Computed values

Formula & Symmetry & System & Theory & Remark & Result & experiment \\
\hline
Al3 In1 N4 & No. 160 & - & r2SCAN & - & theoretical minimum direct band gap 1.723 eV & - \\
Ag8TeF6 & R-3 & - & PBEsol & - & V/N 15.4 Å³/atom & - \\
SrCN2 & C2/m & - & r2SCAN & - & V/N 17.2 Å³/atom & SrCN2 (R-3m): volume 17.12 Å³/atom (293 K, diffraction) \\
Ga4 In1 Rh1 Y1 & No. 123 & - & AM05+SOC & - & theoretical band-gap energy 0.00 eV & - \\
Na2LaBiS4 & P2/m & +0.5% uniaxial strain along [100] & PBEsol & - & V/N 24.2 Å³/atom & - \\
Mo4 Ta1 & No. 166 & - & PET-OMat-S (machine-learned potential) & without LO-TO splitting & top zone-centre optical mode 234 cm-1 & - \\
tetragonal ZrOS & P4/nmm & - & OFR2 & - & V/N 13.6 Å³/atom & ZrOS (P213): volume 15.40 Å³/atom (diffraction) \\
delafossite PtCoO$_2$ & - & - & r2SCAN & - & a 2.825 Å; c lattice constant 17.85 Å; ρ$_{calc}$ 11.55 g/cm3; average nearest-neighbor distance ⟨d$_{NN}$⟩ 1.924 Å; minimum distance from Co to its nearest neighbors 1.898 Å; distance from cobalt to the furthest atom in its first coordination sphere 1.898 Å & a = 2.82, c = 17.8 Å (delafossite) \\
TaMo2 & Cmcm & - & PET-OMAD-S (machine-learned potential) & - & bulk elastic modulus 235 GPa & - \\
Ca2Pt3Au3Al4 & Cmmm & - & PBEsol & doubtful: the cell and its end members may not have kept one structure & enthalpy of mixing ΔH$_{mix}$ from the P6/mmm end members CaPt$_3$Al$_2$ and CaAu$_3$Al$_2$ 21.97 meV per atom & - \\
Sn7Ge & Cm & at 4 GPa & PBEsol & without LO-TO splitting & top zone-centre optical mode 230 cm-1 & - \\
Te & No. 148 & at 1 GPa & HSE06 & without LO-TO splitting & top zone-centre optical mode 151 cm-1 & Te (P3221) at ambient pressure: highest zone-centre phonon 141 cm⁻¹ (Raman at room temperature) \\
Ge1 Nb2 Si1 Ti2 & No. 99 & - & r2SCAN & - & E$_{form}$ -0.61 eV/atom & - \\
Pb4 S1 Te3 & No. 12 & +0.75% [010] uniaxial strain & r2SCAN & - & a 14.94 Å; length of lattice vector b 4.556 Å; c lattice constant 7.803 Å; ρ$_{calc}$ 7.892 g/cm3; average nearest-neighbor distance ⟨d$_{NN}$⟩ 3.125 Å; minimum distance from Pb to its nearest neighbors 3.047 Å & - \\
Ta2RuCN2 & Pm & - & PBEsol+DMFT & - & largest screened d-shell local moment in the paramagnetic phase 0.186 μB; largest instantaneous d-shell magnetic moment 1.577 μB; quasiparticle mass enhancement factor m*/m$_b$ 1.128 & - \\
Rb2NaGaI4 & P2/m & - & PET-OMat-S (machine-learned potential) & - & minimum optical phonon frequency ω$_{min}$ at the Γ point (imaginary modes negative) 27.04 cm-1 & - \\